crystal  symmetry  case  method  remark  result  experimental value
Al4TeSe2S  -  free-standing 2D crystal, uniaxial strain of +2% in the sheet plane, transverse to the shortest primitive vector  DFT (PBEsol)  -  average electron effective mass 0.46 m_0  -
SrHCl  P4/nmm, no. 129  -  DFT-LDA  -  V/N 18.2 Å^3/atom  volume = 19.50 Å³/atom (diffraction)
NaBiF6  Fm-3m, no. 225  with the lattice vectors of NaSbF6  DFT (PBEsol)  -  mean NN distance 2.029 Å; mean Bi-site bond distance (CN = 6) 2.005 Å  -
CoPt2NiSi4  Pm  -3% biaxial strain in the (010) plane, other dimensions held  r2SCAN meta-GGA  -  average in-plane normal stress (+ tensile, − compressive) -15.17 GPa  -
TaTi2C2Si  P3m1, no. 156  -  MACE-MPA-0 (machine-learned potential)  without LO-TO splitting  highest Γ-point phonon frequency 652 cm-1  -
alpha-AlPO4  -  at 5 GPa  DFT (PBEsol)  -  change in cell volume -11.98 %  -
Ti3NbC4  P-43m, no. 215  ε = +2% along [110], all other strain components zero  r2SCAN meta-GGA  -  electronic DOS in a window of about ±0.2 eV centered on the Fermi energy 0.396 states/eV per atom  -
ordered Ta0.6Nb0.4C  C2/m, no. 12  biaxial ε∥ = -2.4%, (001) plane  PET-OMat-S (machine-learned potential)  -  strain-induced change in total energy 26.12 meV/atom; average in-plane normal stress (+ tensile, − compressive) -15.94 GPa  -
KScAlTaO6  P4mm, no. 99  -  MACE-MPA-0 (machine-learned potential)  -  minimum optical phonon frequency ω_min at the Γ point (imaginary modes negative) -145.6 cm-1  -
RbAgF3  Pm-3m  started as Cmmm  SevenNet-0 (machine-learned potential)  -  Poisson's ratio (Hill) 0.362; polycrystalline P-wave velocity 3.503 km/s; vt (polycrystal) 1.627 km/s; Debye temperature from elastic wave velocities 210.6 K  -
PdNi3  Pmmm, no. 47  -  DFT (PBEsol)  -  electronic DOS in a window of about ±0.2 eV centered on the Fermi energy 1.656 states/eV per atom; Fermi velocity averaged over the Fermi surface 2.202 10⁵ m/s; DOS spin polarization near EF -78.71 %; maximum spin magnetic moment on a single atom 0.698 μ_B  -
Mg3Al4  C2/m, no. 12  biaxial ε∥ = +1%, (001) plane  r2SCAN meta-GGA  -  calculated band gap Eg 0.00 eV  -